First-principles data

trigonal cesium mercury bismuth fluoride CsHgBiF6 (space group P312, No. 149) | r2SCAN+SOC (remark: doubtful) | m_h* (harmonic average over directions) 5.463 mₑ
trigonal ordered Cd0.5Zn0.5Te (space group P3m1, No. 156), lattice fixed to that of PbZnTe2 | r2SCAN+rVV10 | mean nearest-neighbour distance 2.649 Å | ⟨d⟩ from the Cd site to its 4 NNs 2.952 Å
tetragonal scandium iridium silicide ScIrSi3 (space group I4mm, No. 107), lattice fixed to that of YIrSi3 | PET-OMat-S (machine-learned potential) (remark: without LO-TO splitting) | ω_max(Γ) 414 cm^-1
half-Heusler ErPtBi, +2% biaxial strain in (001), no Poisson relaxation | r2SCAN | computed band gap 0.00 eV
wurtzite GaP (space group P63mc) | MS-B86bl | cell volume per atom 20.7 A^3/atom [measured: GaP (F-43m): volume 20.24 Å³/atom (diffraction)]
hexagonal molybdenum zinc carbide Mo2ZnC (space group P-6m2, No. 187) | mBEEF | cell volume per atom 12.9 A^3/atom
rhombohedral Eu4MgSe2Te3 (space group R3m, No. 160) | HISS | highest spin moment of any atom 6.963 μB
trigonal rubidium silver telluride RbAg3Te2 (space group P-3m1, No. 164) | PBEsol | minimum optical phonon frequency ω_min at the Γ point (imaginary modes negative) 38.59 cm^-1 | ⟨ε_∞⟩ 6.091 | long-wavelength refractive index n_∞ averaged over polarisation directions 2.468 | optical birefringence (extraordinary minus ordinary) -0.180
triclinic strontium aluminum gallium sulfide SrAl2Ga2S7 (space group P-1, No. 2) | r2SCAN+rVV10 (remark: doubtful) | m_h* (harmonic average over directions) 1.088 mₑ
trigonal SnGeSi4 (space group P3m1, No. 156), pressurized to 1 GPa | PBEsol (remark: doubtful: the gap is so narrow that the bands may be crossed or inverted) | computed band gap 0.03 eV
Ba2TiSnO6 (space group Fm-3m) | CAM-B3LYP | cell volume per atom 13.4 A^3/atom
tetragonal Y8Si5C (space group I-4, No. 82) | HSE06 | computed band gap 0.00 eV
trigonal Pt-Zn-Ga compound Pt2ZnGa2 (space group P-3m1, No. 164) | PET-OMat-S (machine-learned potential) | bulk modulus B_0 130 GPa
cubic Mg2Sc6BO (space group Fm-3m, No. 225) | r2SCAN (remark: doubtful: the average over energy may be far from the value at the Fermi level itself, and can even change the other way) | average DOS within approximately ±0.2 eV of the Fermi level 1.032 states/eV per atom
trigonal Sn2SiC (space group P3m1, No. 156), +2% [0001] uniaxial strain, lateral dimensions fixed | r2SCAN | average DOS within approximately ±0.2 eV of the Fermi level 0.167 states/eV per atom
monoclinic ordered Cd0.25Hg0.5Zn0.25S (space group Cm, No. 8) | HSE06 | cell volume per atom 24.2 A^3/atom